Calculated properties

Formula; Space group; System; Method; Average volume per atom [Å³/atom]; measured
Ta₃CrAl₂C₂; No. 156; under biaxial strain of +1% in the (0001) plane; HSE06; 13.6; -
FeIr₈; No. 139; -; PBEsol; 13.7; -
HfPt2S2Se4; P3m1; at 1.5 GPa; r²SCAN+D3(BJ); 20.9; -
Hg₄SSe₂Te; No. 160; under biaxial strain of -1.5% in the (101̄0) plane; N12; 29.6; -
C₆H₂₈N₆S₆Si₂; No. 2; -; PBEsol; 10.2; -
Pb₂Zn₃S₅; No. 160; under 1.5 GPa; PET-OMAD-S (machine-learned potential); 23.3; -
Ir2NiSn; P4/mmm; -; r2SCAN; 14.6; -
Sn₃S₂Se₄; No. 156; -; PET-MAD-S 1.6+D3(BJ) (machine-learned potential); 25.0; -
Pd₃Au₂AgIn₂; No. 160; -; HSE06; 17.2; -
Ta₂Nb₂SiC₂; No. 160; R3m atomic arrangement with 21% mixed pairs; PET-MAD-S 1.6 (machine-learned potential); 13.9; -
NaTiSe₄; No. 14; under biaxial strain of +3% in the (010) plane; HSE06; 26.2; unstrained NaTiSe4 (P21/c): volume 23.86 Å³/atom (diffraction)
ZrCu₂Sn; No. 194; under biaxial strain of -3.6% in the (0001) plane; PET-OMat-S (machine-learned potential); 16.6; -
TiCr₂NbO₈; No. 21; under 3 GPa; r2SCAN; 11.3; -
Y₂MnCo₃; No. 166; -; N12; 14.9; -
Sc₃Al; No. 221; -; r2SCAN; 21.7; -
Os₃Al; No. 225; -; TM; 13.9; -
Ta₅Cr; No. 164; -; MACE-MPA-0 (machine-learned potential); 17.0; -
ErRhIn₅; No. 123; -; MACE-MPA-0 (machine-learned potential); 23.3; -
D022-MgAl₃; -; -; LDA; 17.0; -
Ta₈Co₂AlGa; No. 89; under biaxial strain of -3% in the (001) plane; PET-OMat-S (machine-learned potential); 15.9; -
Hf₄Pt₄Zn₃Cd; No. 2; -; MACE-MPA-0 (machine-learned potential); 17.6; -
Bi₂Y₂Te₃S₃; No. 6; -; r²SCAN+rVV10; 30.2; -
MnFe₂; No. 69; -; MEAM (force field); 11.9; -
HfGeSi2O8; P3; -1.6% biaxial strain in the (0001) plane; PBEsol; 18.2; -